crystal	symmetry	case	functional	remark	result	experimental value
orthorhombic GeS	Pnma, #62	-	r2SCANh	of the electrons alone, at long wavelengths	refractive index (RI) 2.94; linear birefringence 0.181	refractive index = 3.5 (single crystal, 298 K, zero-frequency limit, electronic part only)
cassiterite (SnO2)	-	-	BEEF-vdW	-	isotropic modulus of rigidity 84.0 GPa; polycrystalline elastic modulus E 216 GPa; Poisson coefficient ν in the isotropic approximation 0.283; elastic stiffness constant C11 204 GPa; elastic stiffness constant C12 135 GPa; elastic stiffness constant C13 121 GPa	shear modulus = 101.7 GPa, Young's modulus = 263 GPa (298 K), Poisson's ratio = 0.294 (rutile, 298 K, Hill average from single-crystal constants, ultrasonic pulse), C11 = 261.7 GPa (cassiterite (rutile structure), 298 K), C12 = 177.2 GPa (single crystal), C13 = 155.5 GPa (single crystal)
spinel Na2WO4	-	-	PBE0	-	theoretical E_g^dir 7.45 eV	-
Pb5S2I6	C2/m, #12	-	MS2	-	E_form -0.56 eV/atom	-
NaCl-type SrSe	-	r2SCAN+rVV10 optimized structure	HSE06 with spin-orbit coupling	-	theoretical electronic band gap 2.92 eV	band gap = 3.81 eV (NaCl structure, 2 K, indirect, X-Gamma)
fluorite CdF2	Fm-3m	-	PBEsol, at 300 K with vibrations, on the crystal relaxed again in that	-	atomic volume 13.3 Å3/atom	volume = 13.03 Å³/atom (diffraction)
ErPdBi	F-43m, #216	-	AM05	-	isotropic modulus of rigidity 43.4 GPa; polycrystalline elastic modulus E 112 GPa; Poisson coefficient ν in the isotropic approximation 0.294; elastic stiffness constant C11 145 GPa; elastic stiffness constant C12 64.0 GPa; elastic stiffness constant C13 64.0 GPa	Young's modulus = 110 GPa (half-Heusler, polycrystal, spark plasma sintered, PEM)
topaz-OH (Al2SiO4(OH)2)	Pnma, #62	-	rVV10	-	elastic stiffness constant C33 266 GPa; elastic stiffness constant C44 103 GPa; elastic stiffness constant C66 92.4 GPa	-
calcite CaCO3	R-3c, #167	-	optB86b-vdW	-	atomic volume 12.2 Å3/atom	volume = 12.25 Å³/atom (295 K, diffraction)
RbClO3	R3m, #160	-	RPBE	it relaxed far from the starting structure	a-axis lattice constant 6.164 Å; c 10.703 Å	a = 6.092, c = 8.173 Å (KBrO3 type)
cattierite (CoS2)	-	-	B3LYP	-	bulk modulus K 61 GPa	bulk modulus = 118.3 GPa (cattierite, single crystal, linear P-V fit to 3.6 GPa, static compression)
Ti3O5(OH)2	C2/m, #12	-	r2SCAN	-	cohesive energy E_coh 5.90 eV/atom	-
B-type Sm2O3	-	-	optB86b-vdW	-	atomic volume 14.9 Å3/atom	volume = 14.97 Å³/atom (diffraction)
delafossite LaCuO2	-	-	AM05	-	a-axis lattice constant 3.827 Å; c 16.825 Å	a = 3.833, c = 17.092 Å (delafossite)
Fe2Ge3	P-4c2, #116	-	r2SCAN	-	spin moment of iron 1.87 μ_B	-
RuIn3	P4_2/mnm, #136	-	BLYP	-	atomic volume 24.7 Å3/atom	-